Calculations on zinc-blende BP (F-43m, #216) (+2% [111] uniaxial strain) with GGA-PBEsol yield a volume of 11.7 Å³/atom. Experimentally, unstrained BP (F-43m) has a volume of 11.77 Å³/atom (diffraction). With rSCAN, we obtain for AgRh (P4/mmm) (remark: doubtful: it includes the strain energy of another functional's geometry) an energy of mixing from Rh and Ag in the Fm-3m structure of 311.0 meV/atom. Calculations on Pd₂Si (Fm-3m, #225) with GGA-PBEsol (remark: without LO-TO splitting) yield a highest zone-center phonon of 325 cm-1. With GGA-PBEsol, we obtain for hexagonal La₂O₃ (P-3m1, #164) (remark: doubtful) an electron effective mass of 1.28 m_e. Calculations on SrPbW₂O₈ (I-4, #82) with GGA-PBEsol yield a longitudinal speed of sound in a polycrystal of 3.860 km/s, a transverse speed of sound in a polycrystal of 1.953 km/s and an elastic Debye temperature of 266.3 K. With WC, we obtain for K2NiF4-type Sr₂TiO₄ ((001) in-plane biaxial strain of -3%, no out-of-plane cell relaxation) (remark: doubtful) an electron effective mass of 0.53 m_e. With PET-OMAD-S (machine-learned potential), we obtain for cubic SrF2 (Fm-3m) (at 12 GPa) (remark: without LO-TO splitting) a highest zone-center phonon of 345 cm-1. When SrF2 (fluorite, Fm-3m) at ambient pressure is measured, the highest zone-centre phonon is 383 cm⁻¹ (300 K). With PET-OMAD-S (machine-learned potential), we obtain for MgCdSe₂ (R3m, #160) a volume of 27.2 Å³/atom. Calculations on wurtzite ZnS (P6₃mc, #186) ((0001) in-plane biaxial strain of +2.25%, no out-of-plane cell relaxation) with HSE06@PBE yield a calculated smallest direct gap of 3.278 eV. Experimentally, unstrained ZnS (P63mc) has a band gap of 3.87 eV. Calculations on MgCdGe₂O₆ (R3, #146) with GGA-PBEsol yield a static dielectric constant of 12.1. Calculations on TiNb2C (P63/mmc) with GGA-PBEsol yield a formation energy of -0.31 eV/atom. Calculations on TiSiC₂ (R3m, #160) with GGA-PBE (remark: without LO-TO splitting) yield a highest zone-center phonon of 740 cm-1. Calculations on CuAl3 (P4/mmm) with SevenNet-l3i5 (machine-learned potential) yield a formation energy of -0.09 eV/atom. Calculations on ZnHgTe₂ (P-4m2, #115) with HSE (remark: doubtful: it includes the strain energy of another functional's geometry) yield an energy of mixing from ZnTe and HgTe in the F-43m structure of 10.47 meV/atom. With GGA-PBE, we obtain for MgO ((111) biaxial strain, ε = +1%) a volume of 9.8 Å³/atom. When unstrained MgO (Fm-3m) is measured, the volume is 9.28 Å³/atom (77 K, diffraction). With GGA-PBEsol, we obtain for antiperovskite Sc3InC (Pm-3m) (remark: without LO-TO splitting) a highest zone-center phonon of 451 cm-1.